{"compound": "Rb₃Zn₂F₈", "space_group": "R-3m, no. 166", "method": "r2SCAN", "cell volume per atom [Å3/atom]": 17.8}
{"compound": "AgTa₄S₈", "space_group": "Pm, no. 6", "method": "r2SCAN+rVV10", "cell volume per atom [Å3/atom]": 19.6}
{"compound": "Yb₅O₄(SeO₃)₂Cl₃", "space_group": "C2/m, no. 12", "method": "r2SCAN", "cell volume per atom [Å3/atom]": 15.5}
{"compound": "La₂ZnGa₃Al₄", "space_group": "P-4m2, no. 115", "method": "r2SCAN", "cell volume per atom [Å3/atom]": 20.3}
{"compound": "AgBi₂InS₅", "space_group": "Cmc2₁, no. 36", "method": "r2SCAN", "cell volume per atom [Å3/atom]": 24.5}
{"compound": "Hf4Ru7Ge6", "space_group": "Im-3m", "method": "r2SCAN", "cell volume per atom [Å3/atom]": 15.7}
{"compound": "Ca₂Pd₂Al", "space_group": "Immm, no. 71", "method": "r2SCAN", "cell volume per atom [Å3/atom]": 21.8}
{"compound": "Ba₃Cu₂Ga₃", "space_group": "C2/m, no. 12", "method": "r2SCAN", "cell volume per atom [Å3/atom]": 28.6}
{"compound": "CsV₂WO₈", "space_group": "P-3m1, no. 164", "method": "r2SCAN+U", "cell volume per atom [Å3/atom]": 18.4}
{"compound": "TaMo2", "space_group": "P4/mmm", "method": "r2SCAN", "cell volume per atom [Å3/atom]": 16.3}
{"compound": "CsCdInTe3", "space_group": "C2/c", "method": "r2SCAN+rVV10", "cell volume per atom [Å3/atom]": 40.1, "experimental value": "volume = 39.58 Å³/atom (293 K, diffraction)"}
{"compound": "C15H13IN2OS", "space_group": "P-1", "method": "r2SCAN+rVV10", "cell volume per atom [Å3/atom]": 10.8}
{"compound": "Ag2SeS", "space_group": "Cm", "method": "r2SCAN", "cell volume per atom [Å3/atom]": 20.7}
{"compound": "LaY₂Co₄Ga₂", "space_group": "C2/m, no. 12", "method": "r2SCAN", "cell volume per atom [Å3/atom]": 18.8}
{"compound": "PbMoCl₆", "space_group": "C2/c, no. 15", "method": "r2SCAN+U+rVV10", "cell volume per atom [Å3/atom]": 25.6}
{"compound": "LaAg₅", "space_group": "F-43m, no. 216", "method": "r2SCAN", "cell volume per atom [Å3/atom]": 20.5}